{"formula": "BaRb2SnTe4", "sg": "P2_12_12_1", "xc": "HSE06", "calculated band gap [eV]": 2.0}
{"formula": "DyTa3S6", "sg": "P6322", "xc": "r2SCAN", "remark": "4f levels left out", "calculated band gap [eV]": 0.6}
{"formula": "PF3", "sg": "Pnma", "xc": "PBE0", "calculated band gap [eV]": 8.1}
{"formula": "MoNb2O3", "sg": "P4/mmm", "xc": "r2SCAN+U", "calculated band gap [eV]": 0.0}
{"formula": "BC3Sc2Zr", "sg": "P4/mmm", "xc": "PBEsol", "calculated band gap [eV]": 0.0}
{"formula": "BaSrTi2O6", "sg": "P4/mmm", "xc": "HSE06", "calculated band gap [eV]": 3.3, "measured": "Ba0.5Sr0.5TiO3 (alloy, Pm-3m): optical gap 3.05 eV (film, spin-coated at 5500 rpm on Si(100), annealed 850 C, reflectance Tauc plot)"}
{"formula": "BaIr2O6Sn", "sg": "C2/m", "xc": "HSE06", "calculated band gap [eV]": 3.0}
{"formula": "Cd4Se3S", "sg": "Pmn21", "xc": "r2SCAN", "calculated band gap [eV]": 1.2}
{"formula": "Cd2Ga2KRb4Se8Tl", "sg": "P2_1", "xc": "HSE06", "calculated band gap [eV]": 2.6}
{"formula": "Ca2Y2Sc2ZrTiO12", "sg": "Pc", "xc": "r2SCAN", "calculated band gap [eV]": 3.8}
{"formula": "Be3Te4Zn", "sg": "P-43m", "xc": "G0W0 with spin-orbit coupling", "calculated band gap [eV]": 2.9}
{"formula": "MgBe3Se4", "sg": "I-42m", "xc": "DD-RSH-CAM with spin-orbit coupling", "calculated band gap [eV]": 3.9}
{"formula": "LaWB4", "sg": "Cmmm", "xc": "HSE06", "calculated band gap [eV]": 0.0}
{"formula": "Ba4KNb4O24Rb3Ti4", "sg": "Cm", "xc": "HSE06", "calculated band gap [eV]": 3.8}
{"formula": "Cs2O6SbV", "sg": "Pnma", "xc": "HSE06", "calculated band gap [eV]": 4.4}
{"formula": "KCaBrCl4", "sg": "Pnma", "xc": "HSEsol", "calculated band gap [eV]": 3.5}
{"formula": "Bi2O7Ti2", "sg": "Fd-3m", "xc": "an optimally tuned hybrid with spin-orbit coupling", "calculated band gap [eV]": 3.4, "measured": "band gap 2.9 eV (powder)"}
{"formula": "Cs2STe2", "sg": "Pnma", "xc": "DD-RSH-CAM with spin-orbit coupling", "calculated band gap [eV]": 2.2}
{"formula": "bcc F6S", "sg": "Im-3m", "xc": "HSE06", "calculated band gap [eV]": 9.1}
{"formula": "Be2GeN2", "sg": "Cmc2_1", "xc": "HSE06", "calculated band gap [eV]": 0.3}
{"formula": "V4CP3", "sg": "P63/mmc", "xc": "r2SCAN", "calculated band gap [eV]": 0.0}
{"formula": "hexagonal HgO", "xc": "DD-r2SCANH with spin-orbit coupling", "calculated band gap [eV]": 2.9, "measured": "HgO (Pnma): band gap 2.19 eV (powder, photoconductivity)"}
{"formula": "CdGeN2", "sg": "Pna21", "xc": "r2SCANh", "calculated band gap [eV]": 2.2}
{"formula": "C3CaK4N6", "sg": "R-3m", "xc": "r2SCAN", "calculated band gap [eV]": 3.7}